Computed values

When Mo4GaC2P [P-6m2] is calculated with r2SCAN, the V/N is 13.1 Å3/atom.

When Ca5Pt4 [C2/m] is calculated with r2SCAN, the V/N is 24.0 Å3/atom.

When AuAg4CuSn4 [Pm] ((001) biaxial strain, ε = -1%) is calculated with PBEsol, the V/N is 20.6 Å3/atom.

We ran PET-OMat-S (machine-learned potential) on LaN2 [Fm-3m] and found that its V/N is 17.1 Å3/atom.

We ran MACE-MPA-0 (machine-learned potential) on ordered CuIn0.5Al0.5O2 [P2/m] (at p = 1.5 GPa) and found that its V/N is 12.1 Å3/atom.

We ran PBEsol on Yb2O2Te [P-3m1] (at p = 3 GPa) and found that its V/N is 17.0 Å3/atom.

When LuSbO3 [R3m] is calculated with PBEsol+D3(BJ), the V/N is 16.0 Å3/atom.

When CdHg3Zn3Te7 [R3m] is calculated with Stillinger-Weber (force field), the V/N is 31.3 Å3/atom.

We ran r2SCAN+rVV10 on SbS2 [C2/m] and found that its V/N is 25.2 Å3/atom.

We ran LDA on Bi3Se4 [R-3m] ((0001) biaxial strain, ε = -3%) and found that its V/N is 27.3 Å3/atom. Experimentally, unstrained Bi3Se4 (R-3m) has a volume of 29.67 Å³/atom (diffraction).

We ran rev-vdW-DF2 on SbAs5S3Se6 [Cm] and found that its V/N is 23.0 Å3/atom.

We ran r2SCAN on Bi2TeO6 [Cmce] and found that its V/N is 13.4 Å3/atom.

We ran rVV10 on C7H8N4Se [P21] and found that its V/N is 10.3 Å3/atom.

We ran r2SCAN on Ni2In3Bi [Fmm2] and found that its V/N is 19.2 Å3/atom.

We ran LDA on Ge3SSe5 [P31m] and found that its V/N is 20.9 Å3/atom.

When HfSSe [P63mc] is calculated with r2SCAN+rVV10, the V/N is 24.0 Å3/atom.